zircon-type AsO₄Y (I4₁/amd), (110) surface plane, t_film = 10.0 Å | HSE06@PBE | ionization potential: 8.91 eV
InO₃Sc (C2/m), (100) surface plane, t_film = 11.5 Å | BLYP | ionization potential: 5.98 eV
tetragonal rutile O₂Sn, (100) surface plane, t_film = 7.2 Å | HSE06@PBE | ionization potential: 9.17 eV [expt.: O2Sn (P42/mnm): ionisation energy = 8.6 eV]
ordered In₀.₈Al₀.₂As (Cm), (010) surface plane, t_film = 8.6 Å | HSE06 | ionization potential: 5.43 eV
β-Si3N4 (P63/m), (0001) surface, 4.4 Å film | LDA | ionization potential: 6.28 eV
Br₆Mg₂Sn (C2/m), two-dimensional crystal, 2-layer slab | r2SCAN+D3(BJ) | ionization potential: 6.45 eV
MoSSe (P-3m1), sheet, 1 layer | HSE06@PBE (remark: doubtful) | ionization potential: 6.18 eV
PbFCl-type BaClH, (100) surface plane, t_film = 6.6 Å | PBE | ionization potential: 4.58 eV
PbSnTe₂ (P4/mmm), (110) surface plane, t_film = 12.7 Å | LDA | ionization potential: 4.57 eV
HfZrS2Se2, sheet | r2SCAN | ionization potential: 6.19 eV
HfO₂ (P4₂/nmc), (100) surface plane, t_film = 7.2 Å | PBEsol | ionization potential: 5.96 eV
Hg4ZnSe5 (R3m), (11-20) surface, 8.7 Å film | PBEsol | ionization potential: 5.49 eV
ZnTe (F-43m), (110) surface, 13.1 Å film | HSE06@PBE | ionization potential: 5.65 eV [expt.: ionisation energy = 5.76 eV ((110) face)]
In2AlAsSb2 (P3m1), (11-20) surface, 4.5 Å film | PBEsol | ionization potential: 4.97 eV
diamond cubic Sn, (110) surface plane, H-capped slab of thickness 4.7 Å | PBEsol+D3(BJ) | ionization potential: 4.82 eV
GeSi4 (C2/m), (001) surface, 8.3 Å film, hydrogen-capped | PBEsol | ionization potential: 4.95 eV
phenacite-type Ge₃N₄, (0001) surface plane, t_film = 7.7 Å | PBE | ionization potential: 5.93 eV
GeSb₂Te₄ (R3m), two-dimensional crystal, 2-layer slab | vdW-DF2 (remark: doubtful) | ionization potential: 4.24 eV
AlGa₂P₃ (P3m1), (11-20) surface plane, t_film = 7.8 Å | WC | ionization potential: 5.37 eV
YLuCl6 (C2), sheet, 2 layers | HSE06@PBE | ionization potential: 9.26 eV
ordered In₀.₈Ga₀.₂Bi (I-4m2), (100) surface plane, t_film = 7.2 Å | r2SCAN | ionization potential: 4.29 eV
cubic Li₃Sb, (110) surface plane, t_film = 6.9 Å | PBEsol | ionization potential: 4.14 eV [expt.: Li3Sb (α, Na3As type, P63/mmc): ionisation energy = 3.9 eV (photoemissive threshold)]
C₂SiZr (R3m), (11-20) surface plane, t_film = 9.9 Å | HSE06 | ionization potential: 3.98 eV
O₅Ta₂ (Pmmn), (010) surface plane, t_film = 19.5 Å | r2SCAN | ionization potential: 5.88 eV